Simulation summary

[DFT-PBEsol] titanium aluminide (TiAl) in No. 187, (11-20) facet, film thickness 4.3 Å: workfunction = 3.81 eV
[DFT-PBE] ScNbB₂ in No. 31, (100) facet, film thickness 6.3 Å: workfunction = 3.51 eV
[DFT-PBE] rhombohedral Bi in R-3m, (11-20) surface, 13.7 Å film: workfunction = 4.05 eV; vs measured: Bi (rhombohedral, R-3m): work function = 4.4 eV (photoelectric)
[DFT-PBE] InAlSTe2, I substituting for Te (6-fold site) in a sheet, 7.14% I (remark: doubtful): workfunction = 5.34 eV
[DFT (r2SCAN)] C40 TaSi2 in P6422, (0001) surface, 8.7 Å film: workfunction = 4.17 eV; vs measured: TaSi2 (P6222): work function = 4.71 eV (298 K)
[DFT-PBE] molybdenum phosphide (MoP) in No. 187, (11-20) facet, film thickness 9.6 Å: workfunction = 4.44 eV
[DFT-PBE] Bi₃Se₄, S substitutional on Se (3-fold site) in a sheet, 1 in every 16 substituted (remark: doubtful): workfunction = 4.50 eV
[WC] NiTi₂, film, in (111) orientation,, about 10 Å thick, with tungsten in place of the outermost titanium: workfunction = 4.79 eV
[DFT (r2SCAN)] LiSr₂Ge₃ in No. 58, (010) facet, film thickness 11.7 Å: workfunction = 2.41 eV
[MS2] PdNiGe₂ in No. 31, (100) facet, film thickness 7.1 Å: workfunction = 4.60 eV
[DFT-PBEsol] Sc₂Se₂Te, Bi substitutional on Te in a sheet, 1 in every 7 substituted: workfunction = 5.75 eV
[DFT-PBEsol] PbBi in No. 123, (110) facet, film thickness 5.0 Å: workfunction = 3.50 eV
[DFT (r2SCAN)] Ge₄P₂BrCl, C substitutional on P (site 1 of 2) in a sheet, 25% C doping (remark: doubtful): workfunction = 5.35 eV
[WC] Ta₃CN₂ in No. 38, (010) facet, film thickness 18.3 Å: workfunction = 4.28 eV
[DFT-PBE] SrAg2Sn2 in I4/mmm, (100) surface, 9.2 Å film: workfunction = 3.86 eV
[DFT-PBEsol] rock-salt ZrN in Fm-3m, (110) surface, 8.1 Å film: workfunction = 3.02 eV; vs measured: ZrN (Fm-3m): work function = 3.9 eV
[DFT (LDA)] 1T-TiSSe, atomically thin sheet, 1L: workfunction = 5.65 eV
[r2SCAN+rVV10] MgPb in Pmma, (100) surface, 10.7 Å film: workfunction = 3.78 eV
[DFT-PBE] Au₄Cu in No. 166, (10-11) facet, film thickness 5.0 Å: workfunction = 5.11 eV
[DFT (r2SCAN)] HfVS₄ in No. 12, atomically thin sheet, 1L: workfunction = 6.12 eV
[DFT-PBEsol] iron(II) selenide (FeSe) in No. 194, (11-20) facet, film thickness 5.6 Å: workfunction = 4.82 eV; vs measured: FeSe (P4/nmm): work function = 5.05 eV (on the (001) face, by laser photoemission, on a cleaved crystal)
[revPBE] WMo2Si6 in C222, (001) surface, 13.2 Å film: workfunction = 4.32 eV
[r2SCAN+rVV10] GeSb2SeTe3 in R3m, sheet, 2 layers (remark: doubtful): workfunction = 3.98 eV
[DFT-PBEsol] In, (001) film, about 7 Å thick, with Fe for the outermost In: workfunction = 4.36 eV
[DFT-PBEsol] CoPd in P-6m2, (11-20) surface, 4.0 Å film: workfunction = 4.78 eV
[DFT (r2SCAN)] ZrVP in No. 62, (001) facet, film thickness 7.8 Å: workfunction = 3.84 eV
[DFT-PBE] CoPt₂Ni₃ in No. 12, (100) facet, film thickness 19.2 Å: workfunction = 5.14 eV
[DFT-PBE] PtCu in No. 166, (10-11) facet, film thickness 9.2 Å: workfunction = 5.18 eV
[DFT-PBE] TaSiC₂ in No. 186, (11-20) facet, film thickness 4.8 Å: workfunction = 3.99 eV
[DFT (LDA)] Hf₂ZrNb₂S₁₀, Sb substitutional on S (site 6 of 10) in a sheet, 10% Sb doping (remark: doubtful): workfunction = 5.62 eV
[RPBE] ω-titanium, (10-10) facet, film thickness 16.7 Å: workfunction = 3.51 eV; vs measured: Ti (P63/mmc): work function = 4.33 eV (approximate)
[DFT-PBEsol] hafnium digermanide (HfGe₂) in No. 63, (001) facet, film thickness 5.6 Å: workfunction = 4.30 eV